First-principles data

PBEsol predicts that Hf2Zn2Ga (P4/mbm) (remark: without LO-TO splitting) has a highest optical phonon frequency at Γ of 254 1/cm.
Experimentally, Sr3V2O8 (R-3m) has a band gap of 3.45 eV (powder, 295 K, UV-visible diffuse reflectance). HSE06 predicts that Sr3V2O8 (C2) has a calculated band-gap energy of 5.26 eV.
HSE06 gives lead on the boron site (Pb_B) in Mg3BN3 (magnesium boron nitride) (P4/mmm) (1-in-8 replacement) (remark: doubtful) a ΔE_sub of 7.87 eV.
mBEEF predicts that Ti5CuNi2 (I4/mmm) has a cell volume per atom of 14.2 A^3/atom.
PBEsol+D3(BJ) gives the (11-20) surface of CsSrBr3 (R3c) (8.4 Å film) (remark: doubtful: it includes the strain energy of another functional's geometry) a surface energy γ of 0.35 J m-2.
HSE06 gives the (11-20) surface of CaScB4 (P6/mmm) (7.9 Å film) (remark: doubtful: it includes the strain energy of another functional's geometry) a surface energy γ of 2.26 J m-2.
HISS gives the (10-10) surface of CoPt2 (P-62m) (6.3 Å film) a calculated band-gap energy of 0.00 eV.
PBEsol predicts that the (101) VIr2 surface (I4_1/amd) (film thickness 7.4 Å) has a net magnetization of 0.00 μB per atom.